First-principles data

## MnPSe3 (space group R-3)
PBE0 results
unit-cell parameter a: 6.405 angstrom
unit-cell parameter c: 22.621 angstrom
expt.: a = 6.387, c = 19.996 Å (rhombohedral layered van der Waals, hexagonal setting, diffraction)